Computed values

Si2GeSn in P-4m2, -0.5% biaxial strain in the (110) plane / GFN1-xTB (tight binding) / energy relative to the unstrained cell 0.367 meV/atom / mean in-plane stress, positive in tension -0.484 GPa
Na2LiSb3S6 in P2/m / PET-MAD-S 1.6 (machine-learned potential) / formation energy -0.7 eV/atom
SnPtS2Se2 in Pm, No. 6 / PBE+D3(BJ) / formation energy -0.4 eV/atom
Hf2Nb2TiC5 in R3m / SevenNet-l3i5 (machine-learned potential) / bulk modulus 259 GPa
GeSiO4 in Cmmm, No. 65, (001) biaxial strain, ε = +2% / PBEsol / hole mass (harmonic mean over directions) 1.324 m_e / energy relative to the unstrained cell 8.307 meV/atom / mean in-plane stress, positive in tension 7.783 GPa
RbAuSe in Cmcm, No. 63, (001) biaxial strain, ε = +1.5% / PBEsol / lattice constant a 6.863 Å / lattice constant b 8.484 Å / lattice constant c 6.704 Å / density 6.150 g/cm³ / mean distance to the nearest neighbour 2.776 Å / shortest distance from Rb to its first shell of neighbours 3.480 Å [experiment: RbAuSe (Cmcm): a = 6.782, b = 8.332, c = 6.744 Å (diffraction, on the paper's own axes)]
Li5CdAg6Sn4 in Fmm2, No. 42, uniaxial [001] strain of -2% / PBE / computed band gap 0.0 eV
Ge3Si3N8 in R-3m, No. 166, under uniaxial strain of +3.6% in the [1-100] direction, other dimensions fixed / PBEsol / uniaxial stress, positive in tension 19.31 GPa